First-principles data

According to HSE06@PBE, chalcopyrite MgSiN$_{2}$ (I$\bar{4}$2d, tetragonal) (+2.4% biaxial strain parallel to (001)) has a theoretical band gap of 4.91 eV. Experimentally, unstrained MgSiN2 (wurtzite-type superstructure, orthorhombic, Pna21) has a band gap of 5.6 eV (powder, X-ray absorption and emission spectroscopy). According to MS1, monoclinic Fe1 I4 Li1 (P2/m, monoclinic) ((010)-layered antiferromagnetic order) has a theoretical band gap of 0.68 eV. According to GW (G0W0@HSE06), trigonal Ag1 Ga1 P2 Se6 (P$\bar{3}$1c, trigonal) has a theoretical smallest direct gap of 1.885 eV. In the lab, Ag1 Ga1 P2 Se6 (α, orthorhombic, Pbca) shows a band gap of 2.6 eV. According to PBEsol, Sr3MgZr4O12 (P-42m) has a theoretical smallest direct gap of 3.756 eV. According to r²SCAN, Pb4SnS3Se2 (I4/mmm) has an onset of strong absorption (10 per μm) of 1.564 eV, a reflectance at 589 nm of 46.75 %, a refractive index at 589 nm of 4.887, an extinction coefficient at 589 nm of 1.433, a refractive index at 193 nm of 0.863 and an extinction coefficient at 193 nm of 1.646. At the SevenNet-0 (machine-learned potential) level, orthorhombic O4 Pd1 Pt1 Rb2 (Amm2, orthorhombic) (-1.2% biaxial strain parallel to (100)) shows a volume of 22.1 Å³ per atom. According to rVV10, monoclinic C$_{20}$H$_{12}$F$_{2}$N$_{4}$O$_{4}$ (C2/c, monoclinic) (+1% biaxial strain parallel to (100)) has a theoretical band gap of 1.46 eV. At the PBEsol+DMFT level, orthorhombic Ni2 Pd3 Rh4 (Immm, orthorhombic) shows a largest lasting moment of a d shell in the paramagnet of 0.393 μB, a largest instantaneous moment of a d shell of 1.302 μB and a mass enhancement of the quasiparticles of 1.579.